DFT results

HfS in P63/mmc, fixed TiS cell | vdW-DF-cx | calculated energy band gap: 0.00 eV
Sr2AgSb in R-3m | DFT-PBEsol (remark: doubtful: the gap is so narrow that the bands may be crossed or inverted) | calculated energy band gap: 0.05 eV
Ca2SeTe in P-6m2 | hybrid DFT (HSE06) | calculated energy band gap: 3.12 eV
TiMoSi2 in Pmm2 | MS1 | calculated energy band gap: 0.00 eV
Li2Ba2PAs in P-6m2 | DFT (r2SCAN) | calculated energy band gap: 1.34 eV
TiW5Sb2 in P-4m2 | hybrid DFT (HSE06) | calculated energy band gap: 0.00 eV
Au5Sn in P-1 | rMS-RPBEl | calculated energy band gap: 0.00 eV; vs lab value: Au5Sn (R32): band gap = 0 eV (a metal, no gap)
CaIn2O4 in Cmcm | DFT-PBEsol | calculated energy band gap: 1.74 eV; vs lab value: CaIn2O4 (orthorhombic, Pnma): band gap = 3.88 eV (powder, diffuse reflectance)
PbMg4SeTe4 in I4/mmm, 6 GPa | LAK | calculated energy band gap: 0.85 eV
Al7PAs6 in R3m, fixed Ga7PAs6 cell | HISS | calculated energy band gap: 2.35 eV
Sc2In2AlN5 in R3m | DFT (r2SCAN) | calculated energy band gap: 2.18 eV
BeZn2CdTe4 in P-42m | DFT-PBEsol | calculated energy band gap: 1.37 eV
TlAlS2 in C2/c | DD-RSH-CAM | calculated energy band gap: 2.50 eV
Sc2NbAlC in P4/mmm | hybrid DFT (HSE06) | calculated energy band gap: 0.00 eV
CaHN in Pnma | vdW-DF-cx | calculated energy band gap: 1.96 eV
HfNbC2 in R-3m | DFT (LDA) | calculated energy band gap: 0.00 eV
Zn2As2O7 in C2/c | DD-RSH-CAM+SOC | calculated energy band gap: 6.48 eV
K2YO6I in Fm-3m, (001) in-plane biaxial strain of +1% | DFT (r2SCAN) | calculated energy band gap: 2.93 eV
YPd2Ga in P63/mmc, 9 GPa | SCAN | calculated energy band gap: 0.00 eV
ZnMn3Te4 in R3m | hybrid DFT (HSE06) (remark: not the ground state) | calculated energy band gap: 1.55 eV
AsSI in P21/m, on the lattice of AsSBr | r2SCAN+D3(BJ) | calculated energy band gap: 1.35 eV
AlBAs2 in R3m, -2% strain applied along the [1-100] axis | hybrid DFT (HSE06) | calculated energy band gap: 0.86 eV
MoNbCSn in P-3m1 | hybrid DFT (HSE06) | calculated energy band gap: 0.00 eV
CuAl3As2Se2 in P-4m2 | SCAN0 | calculated energy band gap: 2.94 eV
HgAsP in R3m | hybrid DFT (HSE06) | calculated energy band gap: 0.58 eV
rocksalt ZrN in Fm-3m, (111) in-plane biaxial strain of -3% | DFT-PBEsol | calculated energy band gap: 0.00 eV; vs lab value: unstrained ZrN (Fm-3m): band gap = 0 eV (a metal, no gap)
Mg2CdSc6In3 in C2/m, (100) in-plane biaxial strain of +2.4% | AM05 | calculated energy band gap: 0.00 eV
Al2AsPSe6Te2 in P1, fixed Ga2AsPSe6Te2 cell | r2SCAN50 | calculated energy band gap: 3.10 eV
NbVC in I-42d | hybrid DFT (HSE06) | calculated energy band gap: 0.00 eV
Mg2NiO3 in Immm, -0.5% uniaxial strain along [100] | OFR2 | calculated energy band gap: 2.10 eV
half-Heusler MgCuSb, fixed MgRhSb cell | hybrid DFT (HSE06) | calculated energy band gap: 0.00 eV
Sr4AgAs in P2/m, on the lattice of Ba4AgAs | HISS | calculated energy band gap: 0.00 eV